compound & symmetry & case & expt. & theory & remark & result \\
\hline
HfZr2NbO8 & I-4 & - & - & MACE-MPA-0 (machine-learned potential) & - & min. optical phonon freq. at Γ (imag. as negative) 89.55 1/cm \\
Ni2In-type Cu$_{2}$In & - & - & formation enthalpy -24 kJ/mol (η) & rev-vdW-DF2 & - & heat of formation 0.09 eV per atom \\
palladium & No. 225 & at p = 20 GPa & Pd (Fm-3m) at ambient pressure: volume 14.75 Å³/atom (diffraction) & LDA & - & volume 13.2 Å³ per atom \\
Pt$_{2}$Pd$_{2}$GeSi$_{3}$ & No. 6 & uniaxial [100] strain of -2.4% & - & r²SCAN & - & a-axis lattice constant 5.491 Å; length of lattice vector b 3.618 Å; lattice constant c 6.101 Å; D$_{calc}$ 10.41 g/cm3; mean nearest-neighbour distance 2.425 Å; minimum first-shell coordination distance d$_{min}$ of Pt 2.408 Å \\
H$_{2}$NiO$_{2}$ & No. 164 & +0.75% isotropic strain within the (0001) plane & unstrained H2NiO2 (P-3m1): highest zone-centre phonon 3639 cm⁻¹ (powder, 295 K, infrared absorption) & rev-vdW-DF2 & without LO-TO splitting & highest optical phonon frequency at Γ 3593 1/cm \\
Hf$_{3}$ZrSe$_{8}$ & No. 12 & +2% isotropic strain within the (100) plane & - & r2SCAN+rVV10 & doubtful & electron effective mass m* 0.57 mₑ \\
WNbS$_{2}$Se$_{2}$ & No. 156 & - & - & PBE+D3(BJ) & - & DOS near E$_{F}$ (about ±0.2 eV) 0.464 states/eV per atom \\
Na$_{2}$In$_{2}$S$_{3}$ & No. 12 & +1.6% isotropic strain within the (010) plane & - & PBE & - & longest In–neighbour distance in the first coordination sphere 2.789 Å; strain along the (010) plane normal -0.800 % \\
LiNi$_{2}$Sn & No. 225 & - & volume 13.25 Å³/atom (diffraction) & MACE-MPA-0 (machine-learned potential) & - & volume 13.5 Å³ per atom \\
CdSnSe2 & R-3m & - & - & LDA & doubtful: it includes the strain energy of another functional's geometry & heat of formation -0.40 eV per atom \\
LiLaSb$_{2}$ & No. 129 & -1.5% isotropic strain within the (001) plane & - & PET-MAD-S 1.6 (machine-learned potential) & - & volume 26.4 Å³ per atom \\
TaMo$_{7}$N$_{8}$ & No. 156 & - & - & MACE-MPA-0 (machine-learned potential) & - & heat of formation -0.45 eV per atom \\
Heusler Ni$_{2}$MnSn & - & ε$_{biax}$ = +1.6% in the (111) plane, all other strains zero & unstrained Ni2MnSn (Fm-3m): saturation moment per atom 1.02 μB & BLYP & - & magnetic moment 1.00 Bohr magnetons per atom \\
tungsten difluoride dioxide & No. 26 & -2% isotropic strain within the (100) plane & - & rev-vdW-DF2 & doubtful & electron effective mass m* 0.58 mₑ \\
MgCdZn$_{3}$Se$_{5}$ & No. 160 & - & - & PBEsol & - & heat of formation -0.73 eV per atom \\
zinc-blende aluminium phosphide & - & applied [110]–[001] shear of +2.25% & unstrained AlP (zincblende, F-43m): smallest direct gap 3.63 eV (4 K, optical) & PW91 & - & calculated minimum direct band gap 2.934 eV \\
ScGa2PO7 & Cm & +1.5% uniaxial strain along [010] & - & PW91 & - & calculated E$_{g}$ 4.10 eV \\
InGa5N6 & Cm & - & - & GLLB-SC & - & calculated E$_{g}$ 2.36 eV \\
FeNi2O3 & P-3m1 & - & - & PBEsol & - & DOS near E$_{F}$ (about ±0.2 eV) 0.886 states/eV per atom; spin polarization near E$_{F}$ -63.59 %; maximum atom-resolved spin moment 3.693 μB \\
LaFeAl$_{2}$O$_{6}$ & No. 123 & - & - & PBE & - & heat of formation -2.38 eV per atom \\
Fe7Ni & Cmmm & - & - & PBEsol & - & heat of formation 0.03 eV per atom \\
BaSc$_{2}$NbO$_{6}$ & No. 155 & - & - & r²SCAN & - & D(E$_{F}$) 0.601 states/eV per atom \\
TaMoS4 & Cm & +1.5% biaxial strain in the (100) plane, other dimensions held & - & PBE+D3(BJ) & - & DOS near E$_{F}$ (about ±0.2 eV) 0.433 states/eV per atom; strain energy per atom 6.258 meV/atom; half-trace of the in-plane stress tensor (compression negative) 3.808 GPa \\
In$_{3}$GaSe$_{3}$S & No. 156 & -1.5% isotropic strain within the (0001) plane & - & LDA & - & calculated minimum direct band gap 0.625 eV \\